ilmenite-type magnesium metastannate in R-3 was studied in PBE0, where its atomic volume equals 11.2 Å³ per atom.
Within r²SCAN, trigonal CsScW2O8 in P-3m1 is found to have an atomic volume of 20.1 Å³ per atom.
AgMgGaTe3 in Cm was studied in r2SCAN+rVV10, where its atomic volume equals 31.3 Å³ per atom.
rhombohedral Rb3Pd4F12 in R-3m was studied in r²SCAN, where its atomic volume equals 16.0 Å³ per atom.
Within r²SCAN, trigonal MgNi2Sn2 in P-3m1 is found to have an atomic volume of 17.2 Å³ per atom.
Within HSEsol, monoclinic LiGaSi2Se6 in Cc is found to have an atomic volume of 25.1 Å³ per atom.
Within r²SCAN, rhombohedral CaHf3N4 in R-3m is found to have an atomic volume of 12.2 Å³ per atom.
Experimentally, Li2In2GeS6 (Cc) has a volume of 22.29 Å³/atom (296 K, diffraction). Within r2SCAN+rVV10, Li2In2GeS6 in Cc is found to have an atomic volume of 22.4 Å³ per atom.
orthorhombic BaLa3Te4 in Cmmm was studied in r2SCAN+rVV10, where its atomic volume equals 35.6 Å³ per atom.
tetragonal Gd2Cu2As3O in P4/nmm was studied in r²SCAN, where its atomic volume equals 17.8 Å³ per atom.
Within r²SCAN, cubic NaScRh2 in Fm-3m is found to have an atomic volume of 16.1 Å³ per atom.
Measurements on BaZnSbF (P4/nmm) find a volume of 24.08 Å³/atom (293 K, diffraction). Within r²SCAN, tetragonal BaZnSbF in P4/nmm is found to have an atomic volume of 24.2 Å³ per atom.
Within r²SCAN, monoclinic HfTi2C in C2/m is found to have an atomic volume of 15.8 Å³ per atom.
Experimentally, Zn2P2O7 (C2/c) has a volume of 10.96 Å³/atom (diffraction). Within HSE06, β-zinc diphosphate in C2/m is found to have an atomic volume of 10.9 Å³ per atom.
rhombohedral Li3Sc5O8 in R-3m was studied in r²SCAN, where its atomic volume equals 10.3 Å³ per atom.
rhombohedral Hf4N3 in R3m was studied in r²SCAN, where its atomic volume equals 13.2 Å³ per atom.